[GFN1-xTB (tight binding)] trigonal W4Se7Te in No. 156, +3% biaxial strain in the (0001) plane, other dimensions held (remark: doubtful): effective mass of electrons = 0.73 m_0
[MACE-MPA-0 (machine-learned potential)] HfNbSeSTe2, nanosheet, +1.2% uniaxial strain in its plane, at right angles to a shortest lattice vector: strain energy per atom = 0.856 meV atom⁻¹, uniaxial stress (tension positive) = 0.583 N/m
[r2SCAN] trigonal lanthanum lutetium aluminum oxide LaLuAl2O6 in No. 164: effective mass of electrons = 0.40 m_0
[r²SCAN+rVV10] AlB5N6 in P-6m2: computed band-gap energy = 3.00 eV
[r2SCAN] V2AlC MAX phase in P63/mmc, +3% uniaxial strain along [0001]: volume per atom = 12.0 Å^3/atom
[r2SCAN] BaBrI in F-43m: computed min. direct gap = 4.556 eV; vs measured: BaBrI (Pnma): optical gap 5.3 eV (78 K)
[PET-OMat-S (machine-learned potential)] β-GaN: transverse sound velocity vt of the polycrystalline aggregate = 4.233 km/s, Debye temperature derived from elastic moduli = 614.3 K; vs measured: GaN (P63mc): transverse speed of sound 4.444 km/s (single crystal, average of measured single-crystal elastic constants); GaN (wurtzite, P63mc): Debye temperature 600 K
[PBE+D3(BJ)] hexagonal indium sulfide InS in No. 194: Hill shear modulus = 16.24 GPa, polycrystalline Young's modulus (Hill) = 41.25 GPa, single-crystal elastic constant C11 = 74.12 GPa, single-crystal elastic constant C12 = 24.72 GPa, single-crystal elastic constant C13 = 13.31 GPa
[PBEsol] monoclinic strontium zirconium zinc antimonide SrZrZn4Sb4 in No. 10: DOS near EF (about ±0.2 eV) = 0.450 states/eV per atom
[GW (G0W0 from PBE)] 2H-CuAlO2 in P63/mmc: computed band-gap energy = 2.99 eV
[PBE] hexagonal Cd3SeTe2 in No. 186: computed band-gap energy = 0.23 eV
[SCAN] rhombohedral Ga2TeSe in No. 160, +1.5% uniaxial strain along [1-100]: computed min. direct gap = 0.469 eV; vs measured: GaTe0.5Se0.5 (alloy, monoclinic, C2/m): band gap 1.8 eV (nanostructure, photoluminescence)
[SevenNet-l3i5 (machine-learned potential)] ZrTi2V2N5 in Immm, +1% biaxial strain in the (001) plane: strain energy per atom = 2.596 meV atom⁻¹, direction-averaged in-plane stress σip (positive for tension) = 4.160 GPa
[PET-MAD-S 1.6 (machine-learned potential)] anatase-type ZrO2 in I41/amd: single-crystal elastic constant C11 = 312.8 GPa, single-crystal elastic constant C12 = 114.1 GPa, single-crystal elastic constant C13 = 136.3 GPa, single-crystal elastic constant C33 = 212.5 GPa, single-crystal elastic constant C44 = 0.25 GPa
[PBE] rhombohedral Sn5Ge2Si3 in No. 160, -1.5% uniaxial strain along [0001]: unit-cell parameter a = 4.338 Å, cell parameter along the c axis = 52.60 Å, mass per unit volume = 4.783 g/cm3, mean NN distance = 2.550 Å, min. Sn–1NN distance = 2.638 Å, first-shell Sn bond distance (max.) = 2.854 Å
[r2SCAN] orthorhombic strontium tin oxide SrSnO3 in No. 74: relative energy E_rel (reference: Pm-3m structure) = -30.96 meV atom⁻¹
[r2SCAN] rosiaite-type CaSb2O6, +2.4% biaxial strain in the (10-10) plane: computed band-gap energy = 3.31 eV; vs measured: unstrained CaSb2O6 (layered structure, P-31m): band gap 3.6 eV
[vdW-DF-C09] trigonal WTaSTe3 in No. 156, at 6 GPa: volume per atom = 21.5 Å^3/atom
[LDA] monoclinic palladium bromide PdBr2 in No. 15, +2.4% shear strain between [001] and [010] (remark: doubtful: the gap is so narrow that the bands may be inverted): effective mass of electrons = 0.58 m_0
[LDA] tetragonal Tl2In2IClBr2 in No. 99: volume per atom = 29.0 Å^3/atom
[optB88-vdW] Y4Te3 in R-3m: volume per atom = 30.6 Å^3/atom
[MACE-MPA-0 (machine-learned potential)] tetragonal lanthanum yttrium aluminum oxide LaYAl2O6 in No. 123 (remark: without LO-TO splitting): highest-frequency Γ mode without LO–TO splitting = 738 cm⁻¹
[PET-OMat-S (machine-learned potential)] rhombohedral InVCGe in No. 160: single-crystal elastic constant C44 = 12.25 GPa, polycrystalline Poisson's ratio ν (Hill average) = 0.439, vL (polycrystal) = 3.936 km/s, transverse sound velocity vt of the polycrystalline aggregate = 1.298 km/s, Debye temperature derived from elastic moduli = 163.4 K
[MACE-MPA-0 (machine-learned potential)] tetragonal Pt-Ti-Cu compound Pt2TiCu9 in No. 123 (remark: without LO-TO splitting): highest-frequency Γ mode without LO–TO splitting = 232 cm⁻¹
[PET-OMat-S (machine-learned potential)] orthorhombic GeSb2SeTe3 in No. 44: enthalpy of formation = -0.05 eV/atom
[PBEsol] monoclinic Cu-Zr compound CuZr in No. 8: d_min(Cu–any atom) = 2.516 Å
[PBE] rocksalt ZrN: volume per atom = 12.2 Å^3/atom; vs measured: volume 11.99 Å³/atom (diffraction)
[PBEsol] hexagonal gadolinium yttrium nitride GdYN2 in No. 187: bulk modulus B0 = 134 GPa
[PBEsol] PtPdSi2 in Pmn21, +1.2% uniaxial strain along [100]: DOS near EF (about ±0.2 eV) = 0.226 states/eV per atom, strain energy per atom = 0.788 meV atom⁻¹, applied uniaxial stress (σ > 0 for tension) = 1.395 GPa
[PBEsol] HfZr in P-6m2, at 3 GPa: unit-cell parameter a = 3.140 Å, cell parameter along the c axis = 5.027 Å, mass per unit volume = 10.43 g/cm3, mean NN distance = 3.099 Å, d_min(Zr–any atom) = 3.099 Å
[PET-MAD-S 1.6 (machine-learned potential)] trigonal MoSi3C4 in No. 156: enthalpy of formation = -0.05 eV/atom
[PBE+U] orthorhombic Gd-Co-Sn compound GdCo2Sn4 in No. 62: total magnetic moment per atom = 1.01 Bohr magnetons per atom